When AsOF (Pna2$_{1}$) (ε_[001] = +1%, uniaxial) is calculated with rVV10 (remark: doubtful: it relaxed to a cell whose proportions differ from the given one's by over 8%; without LO-TO splitting), the highest zone-center phonon is 727 cm-1.
We ran PET-MAD-S 1.6 (machine-learned potential) on ordered Hf$_{0.5}$Ti$_{0.5}$Au (P4mm) ((001)-plane biaxial strain: -1.5%) (remark: without LO-TO splitting) and found that its highest zone-center phonon is 244 cm-1.
When layered LiMoO$_{2}$ (R$\bar{3}$m) (external pressure of 6 GPa) is calculated with PET-OMat-S (machine-learned potential) (remark: without LO-TO splitting), the highest zone-center phonon is 592 cm-1.
When MgCd2Zn4O7 (Cm) (-1% biaxial strain in the (001) plane) is calculated with DFT-PBEsol (remark: without LO-TO splitting), the highest zone-center phonon is 528 cm-1.
We ran DFT-PBEsol on TiPtNiZn (I$\bar{4}$m2) (ε_[100] = -1.5%, uniaxial) (remark: without LO-TO splitting) and found that its highest zone-center phonon is 283 cm-1.
We ran DFT (r2SCAN) on Mg$_{3}$NSb (Pm$\bar{3}$m) (remark: without LO-TO splitting) and found that its highest zone-center phonon is 461 cm-1.
We ran SevenNet-0 (machine-learned potential) on ordered CaCuSi$_{0.5}$Ge$_{0.5}$ (P$\bar{6}$m2) (remark: without LO-TO splitting) and found that its highest zone-center phonon is 291 cm-1.
When cadmium monoxide (Fm$\bar{3}$m) is calculated with DFT-PBEsol (remark: without LO-TO splitting), the highest zone-center phonon is 259 cm-1. Experiment gives it a highest zone-centre phonon of 262 cm⁻¹ (rocksalt, infrared measurements).
When zinc-blende ZnTe (ε_[111] = -0.8%, uniaxial) is calculated with DFT (r2SCAN) (remark: without LO-TO splitting), the highest zone-center phonon is 179 cm-1. In experiments on unstrained ZnTe (zinc blende, F-43m), the highest zone-centre phonon is 177 cm⁻¹ (single crystal, 300 K, off-resonance Raman).
We ran hybrid DFT (HSE06) on CuIn (P6$_{3}$/mmc) (+3% strain along [1$\bar{1}$00], no Poisson relaxation) (remark: without LO-TO splitting) and found that its highest zone-center phonon is 220 cm-1.
We ran DFT (r2SCAN) on FrKTiCl6 (F-43m) (remark: without LO-TO splitting) and found that its highest zone-center phonon is 325 cm-1.
We ran DFT-PBEsol on CeIrCoO$_{6}$ (P312) (remark: without LO-TO splitting) and found that its highest zone-center phonon is 657 cm-1.
When LaIrIn$_{3}$ (I4mm) is calculated with SevenNet-0 (machine-learned potential) (remark: without LO-TO splitting), the highest zone-center phonon is 169 cm-1.
When RePd$_{2}$PtO$_{6}$ (Cmmm) is calculated with DFT (r2SCAN) (remark: without LO-TO splitting), the highest zone-center phonon is 622 cm-1.
We ran DFT-PBEsol on KScPo$_{2}$ (P6$_{3}$/mmc) (remark: without LO-TO splitting) and found that its highest zone-center phonon is 223 cm-1.
When GaTlF6 (R-3) is calculated with DFT-PBEsol (remark: without LO-TO splitting), the highest zone-center phonon is 574 cm-1.